DFT results

1. In2CoNiSn2 (space group R3m): MACE-MPA-0 (machine-learned potential) C44 41.17 GPa, isotropic Poisson ratio (VRH) 0.283, longitudinal sound speed in the polycrystalline material 4.035 km s⁻¹, transverse elastic wave velocity in the polycrystal 2.218 km s⁻¹, elastic Debye temperature θD 271.6 K
2. TiCo (space group Pm-3m), biaxially strained by +2% in the (110) plane: HSE06 DOS near EF (about ±0.2 eV) 0.297 states/eV per atom, spin polarisation of the electronic states near the Fermi level 59.73 %, maximum atom-resolved spin moment 1.644 μB
3. Fe3Sn2 (space group R-3m): mBEEF computed bandgap energy 0.0 eV
4. Sr3Al3Si2SbO14 (space group P321), biaxially strained by -0.75% in the (0001) plane: PBEsol ΔE vs. the undeformed cell 0.930 meV atom⁻¹, average in-plane stress (σxx + σyy)/2 (tensile > 0) -1.331 GPa
5. PtNi3Si4 (space group Cmc2_1), +1.5% shear, axes [100] and [010]: GFN1-xTB (tight binding) (remark: doubtful: it relaxed to a cell whose proportions differ from the given one's by over 8%) ΔE vs. the undeformed cell 0.201 meV atom⁻¹, shearing stress 0.317 GPa
6. Fe3CoNi4 (space group C2/m): EAM (force field) incompressibility 150 GPa
7. CuHf (space group Pm-3m): r²SCAN DOS near EF (about ±0.2 eV) 1.526 states/eV per atom, average band velocity magnitude at EF 2.503 10⁵ m/s, G_Hill 19.37 GPa, E_VRH 55.56 GPa, C11 150.5 GPa, C12 134.5 GPa
8. IrAl5 (space group P4/mmm): PET-OMat-S (machine-learned potential) C44 18.82 GPa, isotropic Poisson ratio (VRH) 0.337, longitudinal sound speed in the polycrystalline material 5.006 km s⁻¹, transverse elastic wave velocity in the polycrystal 2.480 km s⁻¹, elastic Debye temperature θD 330.7 K
9. CoPt4Zn (space group P4/mmm): rVV10 (remark: doubtful) magnetocrystalline anisotropy energy (MAE, easy axis positive) -0.067 meV atom⁻¹, magnetocrystalline anisotropy energy density (positive for an easy axis) -0.720 MJ/m³
10. Mg2Cu4SiGeS6Se2 (space group Cm): HSE06 electron effective mass 0.28 m_e
11. RePt3 (space group P6_3/mmc): SevenNet-0 (machine-learned potential) formation enthalpy -0.1 eV atom⁻¹
12. Sr4MgZn3Ge4 (space group C2/c): PBEsol DOS near EF (about ±0.4 eV) 0.241 states/eV per atom, G_Hill 35.66 GPa, E_VRH 85.24 GPa, highest Γ-point phonon frequency of the simulation cell 311.4 cm⁻¹, energy relative to the ordered Imm2 structure -1.722 meV atom⁻¹, isotropic Poisson ratio (VRH) 0.195
13. BaSnO2 (space group Pmmn): rev-vdW-DF2 average volume per atom 24 Å3/atom
14. Ca2AuGe2 (space group C2/m): LDA computed bandgap energy 0.0 eV
15. BaClI (space group C2/m): HSE06 computed bandgap energy 5.3 eV
16. SrB2S4 (space group R-3), +3% biaxial strain in (0001), no Poisson relaxation: MACE-MPA-0 (machine-learned potential) ΔE vs. the undeformed cell 11.87 meV atom⁻¹, average in-plane stress (σxx + σyy)/2 (tensile > 0) 2.515 GPa
17. MoFe3 (space group Pm-3m): PBEsol volumetric mass density 9.702 g cm⁻³, nearest-neighbor distance averaged over all atoms 2.517 Å, unit cell dimension a 3.559 Å, average of the 12 shortest interatomic distances from the Mo site 2.517 Å
18. Sc5OsPd4 (space group P4/mmm): PBEsol+DMFT largest long-lived d-shell local moment in the paramagnetic state 0.002 μB, max. instantaneous d moment 0.740 μB, mass enhancement m*/m 1.005
19. stannite copper cadmium tin selenide, under uniaxial strain of -3% in the [100] direction: PBEsol average volume per atom 24 Å3/atom [observed: unstrained Cu2CdSnSe4 (I-42m): volume 24.26 Å³/atom (diffraction)]
20. TaFeP (space group Pnma): r²SCAN average volume per atom 12 Å3/atom
21. RuRh4Ni5 (space group P3m1): PBEsol total magnetic moment per atom 0.4 Bohr magnetons per atom
22. La2Zn5Al3 (space group P-4m2): HSE06 (remark: doubtful) DOS near EF (about ±0.2 eV) 0.320 states/eV per atom
23. lithium orthoniobate (space group I-43m): HSE06 incompressibility 104 GPa
24. CsIH6 (space group R-3m): r²SCAN formation enthalpy 0.7 eV atom⁻¹
25. Cs2WI6 (space group Fm-3m): PET-OMat-S (machine-learned potential) longitudinal sound speed in the polycrystalline material 1.258 km s⁻¹, transverse elastic wave velocity in the polycrystal 0.590 km s⁻¹, elastic Debye temperature θD 55.12 K
26. C7H7NO2S4 (space group P2_1/c): r2SCAN+D3(BJ) computed Eg^dir 1.547 eV
27. Sn3Pb5O8 (space group I4mm): HSE06 computed bandgap energy 1.5 eV
28. Ti3Au3Zn3Al2Ga (space group P-1), P-1-type order, 67% pairs of dissimilar atoms: PET-OMAD-S (machine-learned potential) average volume per atom 15 Å3/atom
29. Pt2S2SeTe (space group P2_1/m): BEEF-vdW DOS near EF (about ±0.4 eV) 0.270 states/eV per atom
30. Ge2BiIn3Te8 (space group Pm): r2SCAN+rVV10 computed bandgap energy 0.0 eV
31. MgGa2HfO6 (space group R3): HSE06 computed Eg^dir 5.474 eV, hole effective mass (harmonic mean over directions) 2.145 m_e, median optical transition energy 11.53 eV
32. Pb2LiCuS2F2 (space group P-4m2), biaxially strained by -2.4% in the (001) plane: r²SCAN (remark: doubtful) electron effective mass 0.33 m_e